Computed values

hexagonal Ba₂Na₂CS [P6̄m2] by r2SCAN -> V/N 25.2 A^3/atom
tetragonal Rb₂Na₂PBr [P4mm] by LDA -> V/N 29.9 A^3/atom
Hf3Zr4Sn [Pmm2] by MACE-MPA-0 (machine-learned potential) -> V/N 22.7 A^3/atom
orthorhombic La₃Co₄Ge₄ [Immm] by PBE -> V/N 19.1 A^3/atom
orthorhombic RuIrO₄ [Cmmm], -1.5% biaxial strain parallel to (100) by PBEsol -> V/N 10.2 A^3/atom
rutile tin dioxide [P4₂/mnm] by PBE -> V/N 12.8 A^3/atom [measured: volume 11.91 Å³/atom (diffraction)]
HfTi5N6 [C2/m], +0.8% uniaxial strain along [100] by GFN1-xTB (tight binding) -> V/N 9.3 A^3/atom
rhombohedral Ti₄VCN₄ [R3m], -0.5% axial strain in the [0001] direction by MACE-MPA-0 (machine-learned potential) -> V/N 9.5 A^3/atom